Calculated properties

1. Al$_2$SbAs (R3m, #160), -2.4% biaxial strain in the (0001) plane: PET-OMat-S (machine-learned potential) energy relative to the unstrained cell 12.00 meV/atom, mean in-plane stress, positive in tension -3.098 GPa
2. SrAl$_2$HfO$_6$ (R32, #155): SevenNet-0 (machine-learned potential) volume 10.4 Å³ per atom
3. Ba$_2$CaWO$_6$ (I4/m, #87): HSE06@PBE computed band gap 4.73 eV [observed: optical gap = 3.6 eV (at room temperature, from the onset of optical absorption)]
4. Ag2I3 (R-3c): PBE+SOC density of states within about 0.2 eV of the Fermi level 1.067 states/eV per atom
5. Cd6S3Se2Te (Cm): Stillinger-Weber (force field) (remark: without LO-TO splitting) top optical phonon 368 cm⁻¹
6. Zr$_3$Ti$_2$O$_{10}$ (I4/mmm, #139), at 3 GPa: rigid-ion Morse (force field) volume 10.5 Å³ per atom
7. CoFe (Cmmm, #65): AM05 net moment 2.16 μB per atom [observed: CoFe (Pm-3m): saturation moment per atom = 2.5 μB (0 K)]
8. Y$_3$TlZnP$_4$ (P-43m, #215): SevenNet-0 (machine-learned potential) bulk modulus 43 GPa
9. Ba3Ru2FeO9 (P63/mmc): PBE+U energy of formation -2.30 eV per atom
10. Co$_3$Sn$_2$S$_2$ (R-3m, #166), no spin: PBE+D2 density of states within about 0.4 eV of the Fermi level 0.580 states/eV per atom
11. Si (Pm-3m, #221): PBE+D3 density of states within about 0.2 eV of the Fermi level 0.419 states/eV per atom
12. Pd$_5$AlI$_2$, two-dimensional (2D) nanosheet, -1.5% uniaxial strain in its plane, at right angles to a shortest lattice vector: GGA-PBEsol lowest optical phonon at the zone centre (negative if imaginary) 57.61 cm⁻¹
13. TaSn$_3$Se$_8$ (P2/m, #10), -1% biaxial strain in the (010) plane: r²SCAN+D3(BJ) volume 25.4 Å³ per atom
14. YMn3V3Ge6 (P6mm): GGA-PBEsol energy of formation -0.43 eV per atom
15. Cd$_5$Se$_4$Te (I-4m2, #119): GGA-PBE density 5.380 g/cm³, mean distance to the nearest neighbour 2.709 Å, lattice constant a 4.452 Å, lattice constant c 31.31 Å, mean distance from the Cd site to its 4 nearest neighbours 2.723 Å
16. MgCdZn$_2$O$_4$ (Pmm2, #25), -3% biaxial strain in the (100) plane: LDA longest distance from O to its first shell of neighbours 2.145 Å, strain normal to the (100) plane 3.380 %
17. FeNiB$_2$ (Amm2, #38), -1.2% uniaxial strain along [010]: LDA net moment 0.10 μB per atom
18. Cd$_2$SeTe (R-3m, #166): r²SCAN density 7.003 g/cm³, mean distance to the nearest neighbour 2.915 Å, lattice constant a 4.153 Å, lattice constant c 20.54 Å, mean distance from the Cd site to its 6 nearest neighbours 2.948 Å
19. vacancy-ordered double perovskite Cs$_2$TeCl$_6$: CHGNet 0.3.0 (machine-learned potential) volume 35.5 Å³ per atom [observed: volume = 31.65 Å³/atom (diffraction)]
20. CrB (Cmcm, #63), +2% uniaxial strain along [010], other dimensions held: PET-OMat-S (machine-learned potential) (remark: without LO-TO splitting) top optical phonon 815 cm⁻¹
21. Hf$_3$Ti$_2$WN$_6$ (Pm, #6): PET-OMat-S (machine-learned potential) energy of formation -1.49 eV per atom
22. LiHFePO$_5$ (P-1, #2), no spin: GGA-PBE (remark: doubtful) energy relative to the ferromagnetic start 662.9 meV per Fe atom
23. K$_5$F$_3$Cl$_2$ (R-3m, #166), at 3 GPa: MACE-MPA-0 (machine-learned potential) volume 22.1 Å³ per atom
24. YScAlInN$_4$ (Cm, #8), +2.4% uniaxial strain along [001], other dimensions held: r²SCAN mean distance to the nearest neighbour 2.139 Å, shortest distance from Al to its first shell of neighbours 1.922 Å, longest distance from Al to its first shell of neighbours 2.169 Å
25. FePtNi$_6$ (P4/mmm, #123): GGA-PBEsol spin polarisation near the Fermi level -65.59 %, largest spin moment on one atom 2.835 μB
26. MoReS4, sheet: optB88-vdW density of states within about 0.2 eV of the Fermi level 0.582 states/eV per atom
27. TaVO4 (P-421m), on the lattice of TaNbO4: GGA-PBE density of states within about 0.4 eV of the Fermi level 0.348 states/eV per atom, spin polarisation near the Fermi level 95.83 %, largest spin moment on one atom 1.735 μB
28. ScLuTa$_2$O$_8$ (Imm2, #44): SevenNet-0 (machine-learned potential) shear modulus (Hill average) 78.05 GPa, Young's modulus (Hill average) 205.1 GPa
29. ScAlO$_3$ (R32, #155), -1% uniaxial strain along [0001]: vdW-DF computed smallest direct gap 4.478 eV
30. Hf$_3$WC$_4$ (R-3m, #166), +1.2% biaxial strain in the (11-20) plane: SevenNet-0 (machine-learned potential) volume 12.1 Å³ per atom
31. TiSTe, two-dimensional (2D) nanosheet, +2% uniaxial strain along a shortest lattice vector: r²SCAN energy relative to the unstrained cell 2.769 meV/atom, uniaxial stress, positive in tension 1.196 N/m
32. CaZn$_2$O$_3$ (P3m1, #156): SevenNet-0 (machine-learned potential) elastic constant C44 10.74 GPa